First-principles data

Measurements on unstrained SrFBr (P4/nmm) find a refractive index of 1.711 (powder, at 589 nm, along c, grain immersion in white light). When PbFCl-type SrFBr ([001], [110] shear strain component = +1.8%) is calculated with DFT (PBEsol), the lowest q = 0 optical phonon frequency ν_opt (minus sign if imaginary) is 90.59 cm-1, the mean high-frequency relative permittivity is 3.330 and the directionally averaged long-wavelength refractive index is 1.825. When MoPtSe2Te2 in #156 is calculated with r2SCAN+rVV10, the density of states within about 0.2 eV of the Fermi energy is 0.489 states/eV per atom. We ran DFT (PBE) on Ga6NP3Sb2 in #156 (constrained to the In6NP3Sb2 lattice) and found that its density of states within about 0.4 eV of the Fermi energy is 0.167 states/eV per atom. We ran MACE-MPA-0 (machine-learned potential) on Ru5W2Ta3 in #10 (under biaxial strain of -1% in the (001) plane) and found that its volume per atom is 15.5 Å^3/atom. When ordered Ta0.5Nb0.5P in #1 (ordered, space group Imm2) is calculated with DFT (PBE) (remark: doubtful: it includes the strain energy of another functional's geometry), the total-energy difference E − E(ordered Pc) is -0.503 meV/atom. When Hf2ZrTiO8 in Pmm2 is calculated with HSEsol, the calculated band gap Eg is 4.23 eV. We ran PET-OMAD-S (machine-learned potential) on ordered Ga0.5Al0.5Sb in #160 (under biaxial strain of -1.2% in the (0001) plane) and found that its lowest q = 0 optical phonon frequency ν_opt (minus sign if imaginary) is 46.13 cm-1. We ran DFT (PBEsol) on Zn13Fe in #12 (under biaxial strain of +0.5% in the (001) plane) and found that its density of states within about 0.4 eV of the Fermi energy is 0.300 states/eV per atom and its average in-plane normal stress (+ tensile, − compressive) is 0.852 GPa. We ran DFT (PBEsol) on Ni5Fe3 in #6 and found that its magnetization M is 1.33 μB/atom. We ran rVV10 on TaSn4S10 in P-3m1 (+1.6% uniaxial strain along [1-100], other dimensions held) and found that its density of states within about 0.4 eV of the Fermi energy is 0.184 states/eV per atom, its strain energy Es is 2.287 meV/atom and its σ_uniaxial (tensile > 0) is 1.909 GPa. When WNiAl2 in Fm-3m (on the lattice of NbNiAl2) is calculated with DFT (PBE), the average nearest-neighbor distance ⟨dNN⟩ is 2.669 angstrom and the average distance from the W site to its 8 nearest neighbors is 2.669 angstrom. When Bi2SnSe4 in #119 is calculated with DFT (PBEsol), the theoretical density is 7.101 g cm⁻³, the average nearest-neighbor distance ⟨dNN⟩ is 2.913 angstrom, the a is 5.862 angstrom, the unit-cell parameter c is 11.60 angstrom and the average distance from the Bi site to its 6 nearest neighbors is 2.925 angstrom. When KSb2 in #227 is calculated with optB88-vdW (remark: doubtful), the heat of formation is -0.33 eV/atom. We ran GLLB-SC on SnHfS2Se2 in #156 (ε_biax = -4.5% in the (0001) plane, all other strains zero) and found that its calculated lowest direct bandgap is 1.462 eV. We ran DFT (PBEsol) on Ba2CaAs2 in Cmc21 (+2.4% biaxial strain in the (001) plane) and found that its distance from Ca to its farthest first-shell neighbor is 3.032 angstrom and its strain perpendicular to the (001) plane is -2.719 %. We ran r2SCAN meta-GGA on TaTiC2 in #59 ([100] axis strained uniaxially by +2.4%) (remark: without LO-TO splitting) and found that its highest-frequency Γ mode without LO–TO splitting is 657 cm-1. In the lab, NiLaO3 (R-3c) at ambient pressure shows a band gap of 0 eV (a metal, no gap). When cubic perovskite NiLaO3 (at a pressure of 3 GPa) is calculated with DFT (PBE), the calculated band gap Eg is 0.00 eV. When NbV5C3N3 in #156 is calculated with MACE-MPA-0 (machine-learned potential), the arithmetic mean of the Voigt and Reuss shear moduli is 103.8 GPa, the Hill Young's modulus EH is 279.7 GPa, the C11 is 442.8 GPa, the C12 is 229.3 GPa, the C13 is 228.9 GPa and the C33 is 486.9 GPa. When TiGeO4 in #113 (ε_biax = -2.25% in the (001) plane, all other strains zero) is calculated with r2SCAN meta-GGA, the calculated lowest direct bandgap is 2.023 eV. In the lab, Cs2TeCl6 (Fm-3m) shows a volume of 31.65 Å³/atom (diffraction). We ran r2SCAN meta-GGA on vacancy-ordered double perovskite cesium hexachlorotellurate(IV) and found that its volume per atom is 32.8 Å^3/atom. When RuTa4S8 in #164 (under biaxial strain of -1.5% in the (0001) plane) is calculated with PBE+D3(BJ), the strain perpendicular to the (0001) plane is 0.671 %. We ran SevenNet-0+D3(BJ) (machine-learned potential) on Al2PAs in R3m (remark: without LO-TO splitting) and found that its highest-frequency Γ mode without LO–TO splitting is 407 cm-1. When AlInO3 in #221 is calculated with revTPSS, the volume per atom is 10.0 Å^3/atom. When MgZn2O3 in Cm (Cm order with 39% unlike pairs) is calculated with PBEsol+D3, the volume per atom is 11.8 Å^3/atom.